Calculated properties

| Formula | Symmetry | Theory | Remark | Result | measured |
|---|---|---|---|---|---|
| Fm-3m ScSb(100) on Immm Na2PtO2(010) | - | r2SCAN+rVV10 with HSE06 band edges | this method failed a lab check: a barrier's change between two metals on one substrate | electron barrier 1.36 eV; hole barrier 1.82 eV | - |
| Cmme Pb2OClF(001) on P42/mnm TiO2(110) | - | r2SCAN+rVV10 | - | work of separation 0.728 J/m²; shortest distance across 2.01 Å; interface dipole -0.869 eV | - |
| P-3m1 Rb2PtC2(10-10) on F-43m InP(100) | - | r2SCAN+rVV10 with HSE06 band edges | - | valence offset (film less substrate) 1.27 eV; conduction offset (film less substrate) 1.38 eV | - |
| P4/mmm Sr2Nb5O9(001) on top of P3_121 Te(10-10) | - | r2SCAN+rVV10 with HSE06 band edges | this method failed a lab check: a barrier's change between two metals on one substrate | electron barrier 0.0544 eV; hole barrier 0.357 eV | - |
| Im-3m K(100) on a Fm-3m LiF(100) substrate | - | r2SCAN+rVV10 | this method failed a lab check: work of separation | work of separation 0.108 J/m² | - |
| Cmcm ScGe(111) on Pnma GdScO3(100), fit 2 | - | r2SCAN+rVV10 | - | shortest distance across 2.00 Å; interface dipole 1.27 eV | - |
| Im-3m Na(100) on a Cmce Ba2PdF6(100) substrate | - | r2SCAN+rVV10 | this method failed a lab check: work of separation | work of separation 0.813 J/m² | - |
| InB3O6 | C2, no. 5 | DD-r2SCANH with spin-orbit coupling | - | excess of the least direct gap over the band gap by DD-r2SCANH 0.35 eV | - |
| Fm-3m PbSe(111)/P-3m1 SnSe2(0001) heterojunction | - | r2SCAN+rVV10 with HSE06 band edges | - | valence offset (film less substrate) 1.28 eV; conduction offset (film less substrate) 0.317 eV | - |
| vertical PdSe2/WTeS heterostructure of monolayers | - | r2SCAN+rVV10 with HSE06 band edges | this method failed a lab check: barrier for holes | hole barrier from the lower sheet into the upper -0.0521 eV | - |
| I-43m Li3NbO4(110) on P-4m2 InGaAs2(100) [zincblende (110)] | - | r2SCAN+rVV10 with HSE06 band edges | - | valence offset (film less substrate) -3.35 eV; conduction offset (film less substrate) 1.57 eV | - |
| Pm-3m ScAl3(100) on a Fm-3m Cu(100) substrate, lattice match 2 | - | r2SCAN+rVV10 | - | work of separation 3.25 J/m²; shortest distance across 2.42 Å; contact potential -0.201 eV | - |
| Im-3m Na(110) on P63/mmc Ho(10-11) | - | r2SCAN+rVV10 | - | work of separation 1.02 J/m²; shortest distance across 3.48 Å; contact potential -0.381 eV | - |
| LiSO3F | C2/m, no. 12 | an optimally tuned hybrid | - | theoretical band gap 11.30 eV | - |
| P6_3/mmc TaS2(0001) on top of Fm-3m LiF(100) | - | r2SCAN+rVV10 with HSE06 band edges | this method failed a lab check: a barrier's change between two metals on one substrate | electron barrier 8.82 eV; hole barrier 3.03 eV | - |
| Ba2Ga3Ge | Fmmm | DFT (r2SCAN) | - | volume 28.3 Å³ per atom | - |
| Fm-3m PbSe(100)/Fm-3m CaO(100) heterojunction, lattice match 2 | - | r2SCAN+rVV10 with HSE06 band edges | - | valence offset (film less substrate) 1.68 eV; conduction offset (film less substrate) -3.32 eV | - |
| F-43m ScNiSb(110) on I-42d CuGaS2(110) | - | r2SCAN+rVV10 with HSE06 band edges | - | valence offset (film less substrate) 0.914 eV; conduction offset (film less substrate) -0.909 eV | - |
| I4_1/a BaMoO4(101) on a Pca2_1 ZrO2(100) substrate | - | r2SCAN+rVV10 | - | work of separation 0.640 J/m²; shortest distance across 2.20 Å; interface dipole -2.08 eV | - |
| Pnnm FeAs2(010) on an Immm CsS(011) substrate | - | r2SCAN+rVV10 | - | work of separation 0.307 J/m²; shortest distance across 3.56 Å; interface dipole 2.15 eV | - |
| quaternary Heusler MnCoNiSn | - | DFT (r2SCAN) | - | largest atomic moment 3.80 μB; magnetisation 1.26 T; size of the spin polarisation at Fermi level 48 %; lead of parallel spins over the best other order 104 meV per magnetic atom | saturation moment per atom = 1.2 μB (5 K, magnetisation isotherm to 50 kOe) |
| P42/mnm SnO2(101) on P-3m1 Mg3Sb2(10-11), fit 4 | - | r2SCAN+rVV10 | - | work of separation 1.32 J/m²; shortest distance across 1.98 Å; interface dipole 1.16 eV | - |
| chalcopyrite ZnSnP2 | I-42d, no. 122 | an optimally tuned hybrid (PBE-based) | - | tuned share of exact exchange at short range 21.5 %; spread of the Wannier function that it's tuned on 3.05 Å² | - |
| Au/Co interface | - | DFT (r2SCAN) | - | interface energy 0.851 J/m²; work of separation 2.42 J/m² | - |
| F-43m GaN(110) on Pnma SrCaSi(100) | - | r2SCAN+rVV10 with HSE06 band edges | - | valence offset (film less substrate) -1.74 eV; conduction offset (film less substrate) 0.419 eV | - |
| Fdd2 Sr3As4(010) on a Pmc2_1 ScAlN2(100) [wurtzite (11-20)] substrate | - | r2SCAN+rVV10 | - | work of separation 0.933 J/m²; shortest distance across 2.47 Å; interface dipole -0.792 eV | - |
| Fm-3m Pb(110) on a P4_2/mnm SnO2(110) substrate, lattice match 3 | - | r2SCAN+rVV10 | this method failed a lab check: work of separation | work of separation 1.06 J/m² | - |
| φ-AgIn2 | I4/mcm, no. 140 | DFT (r2SCAN) | - | magnetic moment 0.00 μB per atom | - |
| P-3m1 CaCd2P2(0001) on a P4_2/nmc HfO2(101) substrate | - | r2SCAN+rVV10 | - | work of separation 0.577 J/m²; shortest distance across 2.32 Å; interface dipole 0.525 eV | - |
| Fm-3m Cu(100) on a P4/nmm LaOF(001) substrate | - | r2SCAN+rVV10 | this method failed a lab check: work of separation | work of separation 0.813 J/m² | - |
| Fd-3m TiW(100) [bcc (100)] on an I4_1/amd HfSiO4(110) substrate, lattice match 2 | - | r2SCAN+rVV10 | this method failed a lab check: work of separation | work of separation 1.60 J/m² | - |
| amorphous La2Si2O7 deposited on 4H-SiC | - | r2SCAN with hybrid band edges | a learned potential made the glass | hole barrier 1.87 eV | - |